DFT results

trigonal In$_9$Ga$_3$Se$_6$TeS$_5$ (P31m, trigonal), (0001)-plane biaxial strain: -3%
functional: PBE+D3(BJ)
cell parameter a: 6.579 Å
c: 16.93 Å
crystal density: 5.243 g/cm^3
mean nearest-neighbour (NN) spacing: 2.541 Å
shortest Te–neighbor distance in the first coordination shell: 2.787 Å
maximum first-shell bond length around tellurium: 2.787 Å

monoclinic Cr$_5$Te$_8$ (C2/m, monoclinic), (001)-plane biaxial strain: +1%
functional: LDA
cell parameter a: 11.31 Å
b-axis lattice constant: 7.796 Å
c: 8.694 Å
crystal density: 7.268 g/cm^3
mean nearest-neighbour (NN) spacing: 2.638 Å
shortest Cr–neighbor distance in the first coordination shell: 2.622 Å

rock-salt CaS (Fm-3m), at 1.5 GPa
functional: r²SCAN
cell parameter a: 5.660 Å
crystal density: 2.643 g/cm^3
mean nearest-neighbour (NN) spacing: 2.830 Å
shortest Ca–neighbor distance in the first coordination shell: 2.830 Å
maximum first-shell bond length around calcium: 2.830 Å
change in cell volume: -2.301 %
lab value: CaS (oldhamite, Fm-3m) at ambient pressure: density 2.58 g/cm³ (298 K); CaS (rock salt, Fm-3m) at ambient pressure: a = 5.689 Å (298 K, X-ray diffraction)

demicheleite-(Br) (bismuth sulfobromide), ε_[001] = -1.2%, uniaxial
functional: PBE+D3(BJ)
cell parameter a: 8.187 Å
b-axis lattice constant: 4.069 Å
c: 9.601 Å
crystal density: 6.666 g/cm^3
mean nearest-neighbour (NN) spacing: 2.766 Å
shortest Br–neighbor distance in the first coordination shell: 3.040 Å
lab value: BiSBr (Pnma): a = 8.155, b = 4.064, c = 9.86 Å (powder X-ray diffraction, on the paper's own axes); unstrained BiSBr (Pnma): density 6.83 g/cm³ (298 K, X-ray)

monoclinic sodium chromite (C2/m, monoclinic)
functional: GGA-PBEsol
cell parameter a: 5.046 Å
b-axis lattice constant: 2.981 Å
c: 5.593 Å
crystal density: 4.443 g/cm^3
mean nearest-neighbour (NN) spacing: 2.084 Å
β (conventional cell): 108.1 deg

orthorhombic W$_3$MoSe$_4$Te$_4$ (Pmm2, orthorhombic), ε_[001] = +2%, uniaxial
functional: PBE+D3(BJ)
cell parameter a: 3.384 Å
b-axis lattice constant: 13.33 Å
c: 5.981 Å
crystal density: 9.068 g/cm^3
mean nearest-neighbour (NN) spacing: 2.602 Å
shortest Mo–neighbor distance in the first coordination shell: 2.547 Å

rhombohedral MgZnO$_2$ (R$\bar{3}$m, rhombohedral), ε_[0001] = +1%, uniaxial
functional: GGA-PBEsol
cell parameter a: 2.995 Å
c: 29.64 Å
crystal density: 5.264 g/cm^3
mean nearest-neighbour (NN) spacing: 2.117 Å
shortest Mg–neighbor distance in the first coordination shell: 2.101 Å
maximum first-shell bond length around magnesium: 2.118 Å

rhombohedral AlGaZnO$_4$ (R3m, rhombohedral), ε_[11$\bar{2}$0] = -1.5%, uniaxial
functional: GGA-PBE
cell parameter a: 3.168 Å
c: 26.09 Å
crystal density: 5.030 g/cm^3
mean nearest-neighbour (NN) spacing: 1.940 Å
shortest Al–neighbor distance in the first coordination shell: 2.009 Å
maximum first-shell bond length around aluminum: 2.094 Å

Zr5CuSn3 (P63/mcm), +1.5% uniaxial strain along [0001]
functional: r²SCAN
cell parameter a: 8.623 Å
c: 5.966 Å
crystal density: 7.570 g/cm^3
mean nearest-neighbour (NN) spacing: 2.847 Å
shortest Zr–neighbor distance in the first coordination shell: 2.701 Å
maximum first-shell bond length around zirconium: 3.175 Å
lab value: unstrained Zr5CuSn3 (P63/mcm): a = 8.6, c = 5.868 Å (X-ray diffraction)

monoclinic TiNb$_4$CN$_4$ (C2/m, monoclinic), ε_[100] = +1%, uniaxial
functional: r²SCAN
cell parameter a: 10.44 Å
b-axis lattice constant: 3.089 Å
c: 7.639 Å
crystal density: 7.587 g/cm^3
mean nearest-neighbour (NN) spacing: 2.156 Å
shortest N–neighbor distance in the first coordination shell: 2.131 Å

tetragonal NaAgSe (P4/nmm, tetragonal)
functional: GGA-PBEsol
cell parameter a: 4.588 Å
c: 6.487 Å
crystal density: 5.104 g/cm^3
mean nearest-neighbour (NN) spacing: 2.789 Å

monoclinic Ge$_2$BiSb$_3$Te$_8$ (Pm, monoclinic), (001)-plane biaxial strain: -2.4%
functional: rev-vdW-DF2
cell parameter a: 7.271 Å
b-axis lattice constant: 4.199 Å
c: 14.35 Å
crystal density: 6.693 g/cm^3
mean nearest-neighbour (NN) spacing: 2.965 Å
shortest Te–neighbor distance in the first coordination shell: 2.818 Å